DFT results

Task: estimate the PBEsol result for CaSrSn2O6 (P4/mmm) (remark: doubtful).
Answer: harmonic mean of the directional hole effective masses 0.988 m0

Task: estimate the PBEsol result for monoclinic cesium dihydrogen phosphate (P21/m) (-4.5% axial strain along [001] at fixed cross-section).
Answer: softest optical mode frequency at q = 0 (negative if unstable) -373.2 cm⁻¹, average high-frequency dielectric constant 2.518 and long-wavelength refractive index n∞ averaged over polarisation directions 1.587
Experimentally, unstrained CsH2PO4 (P21/m) has a refractive index of 1.524 (at 589 nm, greatest principal value, optical microscopy).

Q: What does PET-OMAD-S (machine-learned potential) give for wurtzite indium antimonide (under uniaxial strain of -0.75% in the [1-100] direction)?
A: The atomic volume is 34.5 Å3/atom.
Experimentally, unstrained InSb (F-43m) has a volume of 34.12 Å³/atom (diffraction).

Q: What does SCAN give for manganese(II) sulfide (MnS) (P63/mmc) (under uniaxial strain of -0.8% in the [11-20] direction)?
A: The highest spin moment of any atom is 4.214 Bohr magnetons.
Experimentally, unstrained MnS (α, Fm-3m) has an ordered moment of 5 μB (for Mn, low temperature, neutron diffraction).